crystal & space group & system & theory & remark & result & experiment \\
\hline
BiAsSe3 & R-3 & - & vdW-DF-cx & - & net magnetic moment 0.00 μB per atom & - \\
trigonal ordered Mg0.2Zn0.8S & P3m1 & - & DFT (r2SCAN) & - & formation energy -1.10 eV per atom & - \\
Pr3RhTe4 & P32 & - & r²SCAN+rVV10 & another defect is cheaper & energy of the cheapest swap of two unlike atoms 5.24 eV & - \\
trigonal ordered Ge0.125Si0.875C & P3m1 & - & DFT (r2SCAN) & - & shear modulus 196 GPa; Young's modulus 454 GPa & - \\
rhombohedral CoNi2 & R-3m & - & DFT (r2SCAN) & - & formation energy 0.01 eV per atom & - \\
hexagonal ScHf & P-6m2 & (10-13) surface plane & DFT (r2SCAN) & - & surface energy 1.71 J/m² & - \\
rhombohedral ordered Sn0.25Ge0.5Si0.25 & R3 & - & hybrid DFT (HSE06) & - & net magnetic moment 0.00 μB per atom & - \\
Mn2Au2OS3 & P-6m2 & - & DFT (r2SCAN) & - & computed band gap 0.00 eV & - \\
rhombohedral Cs2InGaF6 & R3 & (2-1-13) surface plane & r²SCAN+rVV10 & - & surface energy 0.39 J/m² & - \\
monoclinic Sc4Ta3C7 & P2/m & spin-paired calculation & DFT (r2SCAN) & - & density 7.94 g/cm³; cohesive energy 7.44 eV/atom; states at Fermi level 0.158 per eV per atom & - \\
tetragonal MgNi4As2 & P42/mnm & (301) surface plane, spin-paired calculation & DFT (r2SCAN) & - & surface energy 1.22 J/m² & - \\
tetragonal LiRuAl2 & P4/mmm & - & DFT (r2SCAN) & - & energy above competing phases 46 meV/atom; states at Fermi level 0.23 per eV per atom & - \\
hexagonal KTa3MoSi8N16 & P-6m2 & - & DFT (r2SCAN) & - & computed band gap 0.23 eV & - \\
rhombohedral Ni2AlSe4 & R-3m & - & r²SCAN+rVV10 & - & net magnetic moment 0.00 μB per atom & - \\
W15Sn2Bi3 & P4/mmm & - & r²SCAN+rVV10 & - & volume 19.4 Å³ per atom & - \\
tetragonal Sr2Nb5O9 & P4/mmm & - & DFT (r2SCAN) & - & volume 13.0 Å³ per atom & volume 12.90 Å³/atom (293 K, diffraction) \\
cubic Tb2CdS4 & Fd-3m & - & DFT (r2SCAN) & - & binding energy of a hydrogen-like donor 21.67 meV; orbital radius of a hydrogen-like donor 23.9 Å; static permittivity that screens a point charge 13.8 & - \\
Cu4O3 & I41/amd & - & DFT (r2SCAN) & - & formation energy -0.65 eV per atom & - \\
rhombohedral Rb2Ca8Si3As2 & R-3m & - & DFT (r2SCAN) & - & volume 32.7 Å³ per atom & - \\
triclinic (C3AsN3BrF7)(C3AsN3F8)3 & P1 & (101) surface plane & r²SCAN+rVV10 & - & surface energy 0.11 J/m² & - \\
orthorhombic KB9As2P8 & C222 & - & DFT (r2SCAN) & - & volume 13.3 Å³ per atom & - \\
monoclinic LaFeGe2O7 & C2 & - & DFT (r2SCAN) & - & volume 13.9 Å³ per atom & - \\
tetragonal Cs3SbO & P-4m2 & - & r²SCAN+rVV10 & - & net magnetic moment 0.00 μB per atom & - \\
hexagonal SrCd3B8O16 & P63 & - & hybrid DFT (HSE06) & - & computed least direct gap 5.58 eV & - \\
orthorhombic Ta3VP4 & Pmm2 & - & DFT (r2SCAN) & - & formation energy -0.97 eV per atom & - \\
monoclinic Cu24As7PoS31I & Cm & - & r²SCANh & - & formation energy -0.28 eV per atom & - \\
monazite NdVO4 & - & H interstitial & the study of a defect (r²SCAN, against HSE06's band edges) & - & defect's formation energy in mid-gap, under the growth that favours it 0.22 eV & - \\
VSbO3 & Pnma & - & r²SCAN+rVV10 & - & density 6.32 g/cm³; energy above competing phases 191 meV/atom; cohesive energy 5.17 eV/atom & - \\
Ba3MgSi2O8 & P-3m1 & - & DFT (r2SCAN) & - & electronic permittivity by r2SCAN 3.28 & - \\
Mo3As5Te2 & I4/mmm & - & hybrid DFT (HSE06) & - & computed band gap 1.17 eV & - \\
hexagonal Tl2O & P63/mmc & - & r²SCAN+rVV10 & - & net magnetic moment 0.00 μB per atom & - \\
AuAl & Pnma & - & DFT (r2SCAN) & - & computed band gap 0.00 eV & AuAl (phase not stated): band gap 0 eV (metallic, no gap) \\